Benchmark for Ba2WO5 (Pnma)

Band gap. In the lab it is 3.9 eV (powder, UV-vis diffuse reflectance). Calculations give 2.75 eV with DFT (LDA), 4.93 eV with RS-DDH, 4.70 eV with G0W0 from r2SCAN, 4.10 eV with r2SCANh, 4.28 eV with hybrid DFT (HSE06), 7.51 eV with CAM-B3LYP, 2.99 eV with r2SCAN-L, 4.68 eV with G0W0 with spin-orbit coupling, 3.25 eV with DFT (r2SCAN), 4.46 eV with HSE12s, 2.80 eV with DFT (PBE), 4.71 eV with GW (G0W0 from r2SCAN), 2.80 eV with DFT (PBEsol) and 3.23 eV with r2SCAN+D3(BJ)-ATM+SOC.